Simulation summary

Within HSE06@PBE, Al₂PSb [Cm] is found to have a theoretical band gap of 0.99 eV.
Within PBE, Ni6Al7In2 [R3] is found to have an average DOS within approximately ±0.4 eV of the Fermi level of 0.299 states/eV per atom and a mixing energy relative to Ni₂In₃ and Ni₂Al₃ in the P3̄m1 structure of 26.18 meV atom⁻¹.
Within PBEsol, the point defect Sb_As (site 2 of 5) in In₆PAs₅ [P3m1] (1 in 20) is found to have a substitutional energy of 0.43 eV.
The (112̄0) face of CoRhAl [P3m1] (6.7 Å film) was studied in AM05, where its surface energy σ equals 2.37 J/m^2.
CaBeZnGe₂ [P4/nmm] was studied in PET-MAD-S 1.6 (machine-learned potential), where its V/N equals 17.3 Å³/atom.
A sheet of WSSe [Cm] (2 layers) was studied in HSE06@PBE (remark: doubtful), where its EA equals 3.49 eV.
A sheet of Zr₂Te₃Se was studied in PBEsol (remark: doubtful: the cell and its end members may not have kept one structure), where its mixing energy relative to isostructural ZrTe₂ and ZrSe₂ sheets equals 3.312 meV atom⁻¹.
Zn2SiO4 [I-42d] was studied in PBEsol, where its lattice constant a equals 7.022 Å and its unit cell dimension c equals 6.426 Å. As measured, it has a = 7.007, c = 6.464 Å (diffraction structure refinement).
As substituting for S in a sheet of Al2SeS (1 in 8) was studied in LDA, where its net μ_spin per cell equals 1 Bohr magnetons and its maximum atom-resolved spin moment equals 0.515 Bohr magnetons.
A (001) film of FeB (about 7 Å thick, with P for the outermost B) was studied in RPBE, where its average DOS within approximately ±0.2 eV of the Fermi level equals 0.619 states/eV per atom, its degree of spin polarisation around E_F equals -36.78 % and its maximum atom-resolved spin moment equals 1.496 Bohr magnetons.
The (010) face of nickel monosilicide (NiSi) [Pmmn] (13.1 Å film) was studied in PBEsol, where its average DOS within approximately ±0.2 eV of the Fermi level equals 0.317 states/eV per atom.
Within PBEsol, ScLuO₃ [C2/m] is found to have a V/N of 12.0 Å³/atom.
Within HSE06@PBE, the (110) face of Rb₃BrI₂ [P4/mmm] (12.1 Å film) is found to have an EA of 1.43 eV.
Within PBEsol, Ti3NbC4 [Pm-3m] is found to have a Θ_D (elastic) of 893.1 K.
Within MACE-MPA-0 (machine-learned potential), W₂TeMoO₁₂ [Pmmm] is found to have a V/N of 14.3 Å³/atom.
Within vdW-DF-cx, the (110) face of tungsten (W) [Im3̄m] (6.7 Å film) (remark: doubtful: it includes the strain energy of another functional's geometry) is found to have a surface energy σ of 3.85 J/m^2. Experiment gives W (Im-3m) a mean surface energy of 2.8 J/m² (crystal-vapor).
Within SCC-DFTB (tight binding), the (0001) face of 4H hexagonal silver (16.9 Å film) is found to have a surface energy σ of 1.07 J/m^2. When Ag (Fm-3m) is measured, the mean surface energy is 1.14 J/m² (crystal-vapor).
The (110) face of antifluorite magnesium silicide (11.2 Å film) was studied in RPBE (remark: doubtful: it includes the strain energy of another functional's geometry), where its surface energy σ equals 0.75 J/m^2.
Within revPBE, a sheet of ZrSnS₄ [P2/m] (3 layers) is found to have an ionization potential of 6.47 eV.
Within LDA, Cd₂As₃P [C2] is found to have a formation energy from the elements of -0.03 eV/atom.
The (11-20) surface of CrNiTe2 [P-3m1] (8.0 Å film) was studied in r2SCAN (remark: doubtful), where its magnetization M equals 0.90 μB/atom.
Within r2SCAN, the point defect Ga_Si in A15 trimolybdenum silicide [Pm3̄n] (1 in 8) is found to have an average DOS within approximately ±0.4 eV of the Fermi level of 0.460 states/eV per atom.
Within PBE+D4, a sheet of indium(III) telluride (In₂Te₃) [R3̄m] (2 layers) is found to have a WF of 5.21 eV.
Within PW91, MoSn₃S₈ [R3̄m] is found to have an average DOS within approximately ±0.4 eV of the Fermi level of 0.484 states/eV per atom.